formula	space group	system	theory	remark	result	observed
NiAs-type MnO	P6_3/mmc	-	DFT (PBEsol)	-	largest local magnetic moment (spin contribution) 4.192 μ_B	MnO (rocksalt with rhombohedral distortion below the Neel temperature, Fm-3m): ordered moment = 4.892 μB (for Mn)
FeZrSr2O6	Fm-3m	-	DFT (PBEsol)	-	atomic volume 12.1 Å3/atom	-
ordered Si0.5Ge0.5	P3m1	-	DFT (r2SCAN)	-	Voigt–Reuss–Hill shear modulus 63.04 GPa; Young's modulus E in the Hill approximation 152.1 GPa; C11 178.4 GPa; C12 46.05 GPa; C13 34.83 GPa	-
ordered InP0.5As0.5	Cm	-	DFT (r2SCAN)	doubtful: it includes the strain energy of another functional's geometry	formation energy per atom -0.38 eV per atom	-
GdAgGe2O6	C2/c	-	PBE+U	-	atomic volume 14.7 Å3/atom	-
Ti4CN3	C2/m	-	DFT (PBE)	-	atomic volume 9.7 Å3/atom	-
MnCr2Li6F18	P-3m1	-	PBE+U	-	largest local magnetic moment (spin contribution) 3.000 μ_B	-
VTaN2	P4/mmm	on the lattice of TaNbN2	SCAN	-	⟨v_F⟩ 4.601 10⁵ m/s	-
CaMnAsBi	I4/mmm	+4.5% biaxial strain in the (001) plane	MACE-MPA-0 (machine-learned potential)	-	total energy per atom referenced to zero strain 23.82 meV atom⁻¹; ⟨σ_∥⟩ (tension positive) 3.046 GPa	-
CoZnO2	P3m1	P3m1 order with 17% unlike pairs	DFT (PBEsol)	-	largest local magnetic moment (spin contribution) 2.440 μ_B	-
GeC	P-6m2	-	DFT (PBE)	-	density 6.186 g/cm^3; mean nearest-neighbour distance 2.253 Å; unit-cell edge length a 3.077 Å; unit cell dimension c 2.771 Å; closest interatomic contact involving germanium 2.253 Å	-
ZnMg2O3	I4/mmm	-	optB88-vdW	-	calculated bandgap 2.48 eV	-
Bi5SbSe2Te7	P3m1	-	GFN1-xTB (tight binding)	-	atomic volume 29.0 Å3/atom	-
Sr3Ti2SnO9	P4/mmm	+2.4% uniaxial strain along [100]	rigid-ion Morse (force field)	-	atomic volume 12.7 Å3/atom	-
NbTiN2	P-6m2	+2% uniaxial strain along [0001]	DFT (PBEsol)	-	electronic DOS in a window of about ±0.2 eV centered on the Fermi energy 0.434 states/eV per atom; ⟨v_F⟩ 3.716 10⁵ m/s; total energy per atom referenced to zero strain 7.105 meV atom⁻¹; uniaxial stress σ (positive in tension) 11.68 GPa	-
smithsonite (ZnCO3)	R-3c	at 15 GPa	HSE06@PBE	-	calculated E_g^dir 7.035 eV	-
NbYBa2O6	Fm-3m	-1% biaxial strain in the (111) plane	HSE06@PBE	-	calculated E_g^dir 4.884 eV	unstrained NbYBa2O6 (Fm-3m): band gap = 3.8 eV (powder, diffuse reflectance)
TaVC2	P4/mmm	-	optB86b-vdW	-	formation energy per atom -0.56 eV per atom	-
AlGaO3	Cm	+3.6% shear strain between [001] and [010]	DFT-LDA	-	electron effective mass 0.30 m0	-
W2LaLiO8	I-4	-	DFT (PBE)	doubtful: it includes the strain energy of another functional's geometry	formation energy per atom -2.51 eV per atom	-
Hf3N2	R3m	-0.75% biaxial strain in the (0001) plane	DFT (PBE)	-	unit-cell edge length a 3.165 Å; unit cell dimension c 23.94 Å; density 13.52 g/cm^3; mean nearest-neighbour distance 2.251 Å; minimum first-shell coordination distance d_min of Hf 2.235 Å; longest Hf–X distance (X = first-shell neighbor) 2.305 Å	-
RuZrSr2O6	Pmm2	-	DFT (PBE)	-	atomic volume 13.6 Å3/atom	-
MnMgF4	Cmmm	+1% uniaxial strain along [010]	RPBE	-	atomic volume 13.0 Å3/atom	-
Li3PO4	Pmn2_1	on the lattice of Li3VO4	BLYP	-	calculated E_g^dir 5.268 eV	unstrained Li3PO4 (Pnma): optical gap = 8.16 eV (single crystal, 293 K, optical absorption edge at K = 100 cm-1)
Mg2Cd2Se3Te	Cm	+2.4% biaxial strain in the (001) plane	HSE06@PBE	-	calculated E_g^dir 1.750 eV	-
BaSrZr2O6	Pmm2	-0.75% biaxial strain in the (001) plane	DFT (r2SCAN)	-	unit-cell edge length a 4.144 Å; b-axis lattice constant 8.287 Å; unit cell dimension c 4.201 Å; density 5.794 g/cm^3; mean nearest-neighbour distance 2.222 Å; minimum first-shell coordination distance d_min of O 2.049 Å	-
MoZrN2	R-3m	+1.5% biaxial strain in the (10-10) plane	DFT (PBE)	-	atomic volume 11.2 Å3/atom	-
Rh3W	P6_3/mmc	-	DFT (PBE)	-	atomic volume 14.4 Å3/atom	volume = 14.00 Å³/atom (diffraction)
HfSiC2	P3m1	+1.5% shear strain between [1-100] and [0001]	DFT (PBE)	-	mean nearest-neighbour distance 1.991 Å; minimum first-shell coordination distance d_min of Hf 2.095 Å; longest Hf–X distance (X = first-shell neighbor) 2.233 Å	-
ordered GeSe0.75Te0.25	Pm	-3.6% biaxial strain in the (001) plane, other dimensions held	SCAN	-	calculated bandgap 0.00 eV	-
Sn3Si5	R3m	-	DFT-LDA	-	electronic DOS in a window of about ±0.2 eV centered on the Fermi energy 0.045 states/eV per atom	-
CrWTaAsP2	Cm	on the lattice of TaWMoAsP2	DFT (PBE)	-	electronic DOS in a window of about ±0.4 eV centered on the Fermi energy 0.596 states/eV per atom	-